Simulation summary

At the r2SCAN level, LiBaIn3 (I-4m2) shows a highest Γ-point phonon frequency without LO–TO splitting of 278 cm-1, a lowest optical phonon frequency of 51 cm-1 and a vibrational frequency of barium moving in phase with its own copies of 72 cm-1.
According to r2SCAN, Na2TaSbO6 (P21/c) has a ρ_calc of 6.42 g/cm^3, a decomposition energy ΔE_d (compound minus competing phases) of 19 meV atom⁻¹ and an E_coh of 5.29 eV per atom.
According to r2SCAN, orthorhombic VCu2KSe4 (Ama2, orthorhombic) has a ρ_calc of 4.46 g/cm^3, a decomposition energy ΔE_d (compound minus competing phases) of -4 meV atom⁻¹ and an E_coh of 3.75 eV per atom.
At the HSE06+D3 level, hexagonal YCl3 (P6_3/mmc, hexagonal) shows a volume per atom of 30.8 Å^3/atom. When YCl3 (C2/m) is measured, the volume is 31.05 Å³/atom (diffraction).
At the HSE06 level, orthorhombic TlCsTe3 (Imm2, orthorhombic) shows a calculated bandgap of 1.26 eV.
At the r2SCAN level, orthorhombic MoTiHfB2 (Amm2, orthorhombic) shows a formation energy of -0.63 eV per atom.
According to r2SCAN, tetragonal Ni6SiSb (P4/mmm, tetragonal) has a r2SCAN plasma frequency of 3.12 eV, a 300 K resistivity of 8-nm-wide square nanowires calculated with the r²SCAN functional of 37.3 uOhm cm, a r2SCAN electron-phonon resistivity at 77 K in the Ziman approximation of 3.19 uOhm cm, a r2SCAN relative temperature coefficient of the electron-phonon resistivity, d(ln ρ)/dT, at room temperature of 0.369 % per K, a Drude mean free time of electrons at room temperature from the r2SCAN functional of 22.3 fs and a resistivity anisotropy ρ_max/ρ_min (r2SCAN) of 1.43.
According to r2SCAN, tetragonal Pt2Li3Sb2 (P-4m2, tetragonal) has a formation energy of -0.71 eV per atom.
According to HSE06, monoclinic Nb2O3Br4 (C2, monoclinic) has a calculated bandgap of 2.87 eV.
According to r2SCAN+rVV10, rhombohedral IrK2Se6 (R-3, rhombohedral) has a ρ_calc of 5.41 g/cm^3, a decomposition energy ΔE_d (compound minus competing phases) of 36 meV atom⁻¹, an E_coh of 3.50 eV per atom and a total DOS at the Fermi energy of 0.34 per eV per atom.
At the r2SCAN level, hexagonal ZnYbGe (P6_3mc, hexagonal) shows a magnetic moment per atom of 0.00 μ_B/atom.
According to r2SCAN, orthorhombic Ga5Ni7 (Immm, orthorhombic) (remark: the magnetic order is undecided) has a magnetic moment per atom of 0.05 μ_B/atom.
According to r2SCAN+rVV10, orthorhombic Sr3H3I2Br (Pmm2, orthorhombic) has a calculated minimum direct band gap of 3.80 eV.
At the r2SCAN+rVV10 level, tetragonal BaTl4I6 (P4/mmm, tetragonal) shows a calculated bandgap of 2.05 eV.
At the Boltzmann equation in PET-MAD, on a structure that the potential relaxed and DFT didn't level, orthorhombic AlGeF7 (Imma, orthorhombic) (temperature: 300) shows an average phonon thermal conductivity at room temperature from Boltzmann transport with an ML potential of 3.29 W/m·K, a lattice thermal conductivity along the most conductive direction at room temperature from the Boltzmann transport equation with a machine-learned potential of 4.38 W/m·K, a MLIP-BTE phonon thermal conductivity at room temperature, minimised over all directions of 1.87 W/m·K, a ratio of κ_L along the most conductive direction to that along the least conductive at room temperature (Boltzmann transport, ML interatomic potential) of 2.34, a direction-averaged LTC in the isotopically pure limit at room temperature (MLP-based phonon BTE) of 3.30 W/m·K and an average phonon linewidth as a percentage of frequency at room temperature from a BTE calculation with a machine learning potential (MLP) of 2.1 %.
At the a calculation of effective masses (r2SCAN on HSE06's structure, without spin-orbit coupling) level, trigonal GaYTeO6 (P312, trigonal) shows an average hole effective mass of 6.32 m0, a conduction-band density of states effective mass of 0.48 m0, an effective electron mass m_n* in the direction of lowest mass of 0.48 m0, a maximum directional electron effective mass of 0.53 m0, a vertical energy gap from the conduction band edge to the next band up of 3.14 eV and a valence-band DOS effective mass of 16.87 m0.
At the r2SCAN with independent particles and G0W0's gap, at 589 nm level, orthorhombic CdMgGeSe4 (Pnma, orthorhombic) (gap: G0W0, wavelength: 589, thickness: 500) shows a refractive index n at 589 nm (below the direct band gap) of 2.72 and a birefringence Δn at 589 nm for a photon energy below the direct gap of 0.168.
According to r2SCAN+rVV10, SiSeS (Pna21) has a modulus of rigidity (G) of 22.5 GPa and a tensile modulus of 53.7 GPa.
At the r2SCAN level, hexagonal LiH (P6_3/mmc, hexagonal) shows a calculated minimum direct band gap of 3.66 eV.
According to HSE06, monoclinic WPb2O5 (C2/m, monoclinic) has a calculated bandgap of 3.99 eV. As measured, WPb2O5 (C2/m) has a band gap of 3.9 eV (powder, UV/Vis reflectance absorption edge).
According to r2SCAN, Föppl-structure Li2O2 (temperature: 300) has a max. principal κ_L (300 K, BTE, r2SCAN) of 7.29 W/m·K, an average LTC at room temperature excluding isotope scattering, from r2SCAN Boltzmann transport calculations of 6.82 W/m·K, a r2SCAN BTE 4ph share of heat-carrying phonon scattering at room temperature of 18 % and a Λ_50 at room temperature (phonon BTE, r2SCAN) of 6.5 nm.
According to r2SCAN, tetragonal AlInMg3Li (P4mm, tetragonal) has a volume per atom of 20.6 Å^3/atom.
According to r2SCAN, double perovskite NaCs2SbCl6 has an effective mass of electrons of 0.64 m0.
According to r2SCAN, trigonal PtSeS (P3m1, trigonal) has a formation energy of -0.44 eV per atom.